DFT results

crystal, space group, functional, result, lab value
NaMnTiI7, R3, DFT-PBE, highest magnetic moment on any atom 4.13 μB; Js 0.00 T; energy of the lowest non-ferromagnetic order relative to the ferromagnetic state -2 meV per magnetic atom, -
MnAgYBr6, Pnn2, r²SCAN+U+rVV10, highest magnetic moment on any atom 4.56 μB; Js 0.00 T; energy of the lowest non-ferromagnetic order relative to the ferromagnetic state -1 meV per magnetic atom, -
ZnNiMn2As2, C2, DFT (r2SCAN), highest magnetic moment on any atom 4.01 μB; Js 0.00 T; modulus of the electron spin polarization P(EF) 0.0 %; energy of the lowest non-ferromagnetic order relative to the ferromagnetic state -54 meV per magnetic atom, -
Mn2GeAs3, Cc, DFT (r2SCAN), highest magnetic moment on any atom 4.09 μB; Js 0.74 T; modulus of the electron spin polarization P(EF) 100 %; energy of the lowest non-ferromagnetic order relative to the ferromagnetic state 5 meV per magnetic atom, -
Mo2Ba3O5I2, I4/mmm, DFT (r2SCAN), highest magnetic moment on any atom 1.31 μB; Js 0.00 T; energy of the lowest non-ferromagnetic order relative to the ferromagnetic state -356 meV per magnetic atom, -
double perovskite UMnSr2O6, -, r²SCAN+U, highest magnetic moment on any atom 4.20 μB; Js 0.41 T; energy of the lowest non-ferromagnetic order relative to the ferromagnetic state 1 meV per magnetic atom, -
MnNBr, Pmmn, r²SCAN+rVV10, highest magnetic moment on any atom 2.69 μB; Js 0.70 T; modulus of the electron spin polarization P(EF) 100 %; energy of the lowest non-ferromagnetic order relative to the ferromagnetic state 0.0 meV per magnetic atom, -
WVCa2O6, P21/c, DFT (r2SCAN), highest magnetic moment on any atom 1.80 μB; Js 0.00 T; energy of the lowest non-ferromagnetic order relative to the ferromagnetic state -87 meV per magnetic atom, -
FeCrO3(PO4), P1, r²SCAN+U, highest magnetic moment on any atom 3.97 μB; Js 0.00 T; energy of the lowest non-ferromagnetic order relative to the ferromagnetic state -13 meV per magnetic atom, -
rock-salt EuSe, Fm-3m, r²SCAN+rVV10, highest magnetic moment on any atom 6.83 μB; Js 1.45 T; modulus of the electron spin polarization P(EF) 93 %; energy of the lowest non-ferromagnetic order relative to the ferromagnetic state 22 meV per magnetic atom, "ordered moment = 6.96 μB (NaCl type, for Eu, extrapolated to 0 K), saturation magnetisation = 1.32 T"
Mn4Cu2Ba3S8, C2/m, DFT (r2SCAN), highest magnetic moment on any atom 3.97 μB; Js 0.00 T; energy of the lowest non-ferromagnetic order relative to the ferromagnetic state -154 meV per magnetic atom, -
MnCuRb2Cl6, C2, r²SCAN+U+rVV10, highest magnetic moment on any atom 4.32 μB; Js 0.00 T; energy of the lowest non-ferromagnetic order relative to the ferromagnetic state -4 meV per magnetic atom, -
Tc2LaKO6, Fm-3m, DFT (r2SCAN), highest magnetic moment on any atom 1.42 μB; Js 0.00 T; energy of the lowest non-ferromagnetic order relative to the ferromagnetic state -433 meV per magnetic atom, -
Ga5FeSc, P4/mmm, DFT (r2SCAN), highest magnetic moment on any atom 1.98 μB; Js 0.00 T; modulus of the electron spin polarization P(EF) 0.0 %; energy of the lowest non-ferromagnetic order relative to the ferromagnetic state -202 meV per magnetic atom, -
V2H, P42/m, DFT (r2SCAN), highest magnetic moment on any atom 0.23 μB; Js 0.00 T; modulus of the electron spin polarization P(EF) 0.0 %; energy of the lowest non-ferromagnetic order relative to the ferromagnetic state 0.0 meV per magnetic atom, -
MnBaO2, P4/mmm, r²SCAN+rVV10, highest magnetic moment on any atom 3.03 μB; Js 0.00 T; modulus of the electron spin polarization P(EF) 0.0 %; energy of the lowest non-ferromagnetic order relative to the ferromagnetic state -20 meV per magnetic atom, -
PdCo2MnN, P4/mmm, DFT-PBE, highest magnetic moment on any atom 2.90 μB; Js 1.36 T; modulus of the electron spin polarization P(EF) 26 %; energy of the lowest non-ferromagnetic order relative to the ferromagnetic state 56 meV per magnetic atom, -
GaMnNi2, I4/mmm, DFT (r2SCAN), highest magnetic moment on any atom 3.62 μB; Js 1.15 T; modulus of the electron spin polarization P(EF) 2 %; energy of the lowest non-ferromagnetic order relative to the ferromagnetic state 60 meV per magnetic atom, "GaMnNi2 (14M martensite): saturation magnetisation = 0.603 T (nominal composition); GaMnNi2 (L2_1 austenite, Fm-3m): ordered moment = 3.84 μB (for Mn, neutron diffraction)"
Co2CuO3, P-3m1, r²SCAN+U, highest magnetic moment on any atom 1.88 μB; modulus of the electron spin polarization P(EF) 28 %, -
LaCu3Fe4O12, Im-3, DFT (r2SCAN), highest magnetic moment on any atom 3.37 μB; Js 0.82 T; modulus of the electron spin polarization P(EF) 92 %; energy of the lowest non-ferromagnetic order relative to the ferromagnetic state 19 meV per magnetic atom, "ordered moment = 4.03 μB (for Fe, 50 K, neutron powder diffraction)"
uvarovite (Cr2Ca3Si3O12), -, r²SCAN+U, highest magnetic moment on any atom 2.46 μB; Js 0.00 T; energy of the lowest non-ferromagnetic order relative to the ferromagnetic state -1 meV per magnetic atom, -
FeIBrF, P-4m2, r²SCAN+rVV10, highest magnetic moment on any atom 3.66 μB; Js 0.00 T; energy of the lowest non-ferromagnetic order relative to the ferromagnetic state -49 meV per magnetic atom, -
Sr2Cu3O8B2, C2/m, DFT-PBE, highest magnetic moment on any atom 0.30 μB; Js 0.05 T; modulus of the electron spin polarization P(EF) 100 %; energy of the lowest non-ferromagnetic order relative to the ferromagnetic state 423 meV per magnetic atom, -
Mn3Fe2SiO8, R3m, r²SCAN+U, highest magnetic moment on any atom 4.10 μB; Js 1.16 T; energy of the lowest non-ferromagnetic order relative to the ferromagnetic state -186 meV per magnetic atom, -
CoRbO2, P21, r²SCAN+U, highest magnetic moment on any atom 2.69 μB; Js 0.00 T; energy of the lowest non-ferromagnetic order relative to the ferromagnetic state -188 meV per magnetic atom, -
Fe4Ba4O11, Cm, DFT (r2SCAN), highest magnetic moment on any atom 3.66 μB; Js 0.00 T; energy of the lowest non-ferromagnetic order relative to the ferromagnetic state -200 meV per magnetic atom, -
MnF, Pnma, DFT-PBE, highest magnetic moment on any atom 3.60 μB; Js 0.00 T; energy of the lowest non-ferromagnetic order relative to the ferromagnetic state -278 meV per magnetic atom, -
PdF3, P42nm, DFT (r2SCAN), highest magnetic moment on any atom 1.28 μB; Js 0.00 T; energy of the lowest non-ferromagnetic order relative to the ferromagnetic state -28 meV per magnetic atom, "PdF3 (LiSbF6 type, R-3): saturation moment per atom = 0.225 μB (4.2 K, magnetization vs 1/H); PdF3 (R-3): ordered moment = 1.75 μB (powder, for Pd, neutron diffraction)"
Na2RuNbO6, C2/m, r²SCAN+rVV10, highest magnetic moment on any atom 1.42 μB; Js 0.00 T; modulus of the electron spin polarization P(EF) 0.0 %; energy of the lowest non-ferromagnetic order relative to the ferromagnetic state -138 meV per magnetic atom, -
FeCu2O4, I41/amd, DFT (r2SCAN), highest magnetic moment on any atom 3.43 μB; Js 0.33 T; modulus of the electron spin polarization P(EF) 100 %; energy of the lowest non-ferromagnetic order relative to the ferromagnetic state 124 meV per magnetic atom, -
AgNiF4, C2/m, r²SCAN+U, highest magnetic moment on any atom 1.69 μB; Js 0.15 T; energy of the lowest non-ferromagnetic order relative to the ferromagnetic state 15.8 meV per magnetic atom, -
Mn3CuLiS4, Pban, DFT-PBE, highest magnetic moment on any atom 3.66 μB; Js 0.00 T; energy of the lowest non-ferromagnetic order relative to the ferromagnetic state -545 meV per magnetic atom, -